Zr3C2 (R-3m), neutral C vacancy, 35-atom cell, C-rich by r2SCAN -> E_f 2.73 eV
Ba2Ag3Se2S2 (No. 139) by r2SCAN -> lowest zone-centre optic mode frequency (negative when imaginary) -31.30 cm^-1
(11-20) CdGaAsS surface (No. 160), thickness t = 16.2 Å by MS-B86bl (remark: doubtful: it includes the strain energy of another functional's geometry) -> E_surf 0.38 J/m2
Au5Ag (Cmmm), (010) surface, 12.4 Å film by PBEsol+D3(BJ) -> average DOS within approximately ±0.2 eV of the Fermi level 0.263 states/eV per atom
MgGeAs2 (I-42d), Ru substituting for Ge, 1 in 8 by PET-OMat-S (machine-learned potential) -> ΔE_sub 1.42 eV
zircon-type TmVO4 by PBEsol -> mean atomic volume 12.8 A^3/atom; vs measured: volume 12.66 Å³/atom (diffraction)
Hf2S (No. 194), C-for-S substitution (CS), 1 out of 8 by PBEsol -> ΔE_sub 2.66 eV
Ti5WCo4 (P4/mmm), (110) surface, 4.3 Å film by HISS (remark: doubtful: it includes the strain energy of another functional's geometry) -> E_surf 2.25 J/m2
Ta3B4 (Immm), Al substituting for B (9-fold site), 1 in 20 by r2SCAN -> average DOS within approximately ±0.4 eV of the Fermi level 0.270 states/eV per atom
ordered Ta3Te0.5S1.5 (No. 38) by r2SCAN+D3(BJ) -> average DOS within approximately ±0.4 eV of the Fermi level 0.521 states/eV per atom
ordered PbSe0.5Te0.5 (No. 10), I-for-Se substitution (ISe) (site 2 of 2), 1 out of 6 by LDA -> theoretical energy gap between occupied and unoccupied states 0.000 eV
(110) Sc5Co surface (No. 12), thickness t = 12.4 Å by vdW-DF2 (remark: doubtful: it includes the strain energy of another functional's geometry) -> E_surf 1.29 J/m2
Mg3Zn5S5Se3 (Pm), Li substituting for Zn (site 4 of 5), 1 in 10 by PBEsol -> ΔE_sub 0.39 eV
Ta2W2S7Te (P1) by r2SCAN -> average DOS within approximately ±0.4 eV of the Fermi level 0.427 states/eV per atom
Fe5GaAl2 (No. 139) by HSE12s -> average DOS within approximately ±0.4 eV of the Fermi level 0.174 states/eV per atom, near-EF spin polarization 22.53 %, largest local magnetic moment (spin contribution) 2.901 Bohr magnetons
(10-11) hexagonal Gd2O2S surface (No. 164), thickness t = 5.9 Å by HISS -> E_vac − E_CBM 1.44 eV